DFT results

With r2SCAN, we obtain for FeAu$_{2}$In in Pmmm (+3% uniaxial strain along [100]) a cell volume per atom of 17.4 Å³/atom.

With r2SCAN, we obtain for Heusler MnCo$_{2}$Ge a cell volume per atom of 11.5 Å³/atom.

With AM05, we obtain for BaTiSb$_{2}$ in Cmcm a cell volume per atom of 30.6 Å³/atom.

Calculations on BaSrIrMg in R3m (+1.2% biaxial strain in the (0001) plane) with PBEsol yield a cell volume per atom of 36.1 Å³/atom.

With PET-MAD-S 1.6 (machine-learned potential), we obtain for ordered Sn$_{0.5}$Si$_{6.5}$Pb in P-42m a cell volume per atom of 23.2 Å³/atom.

With r2SCAN, we obtain for magnesium molybdate in P4/nbm a cell volume per atom of 10.7 Å³/atom. As measured, MgMoO4 (C2/m) has a volume of 13.23 Å³/atom (293 K, diffraction).

Calculations on SrPdFeP$_{2}$ in F222 with PET-OMat-S (machine-learned potential) yield a cell volume per atom of 18.3 Å³/atom.

With TM, we obtain for Ba$_{2}$Cu$_{6}$In in P-3m1 a cell volume per atom of 19.5 Å³/atom.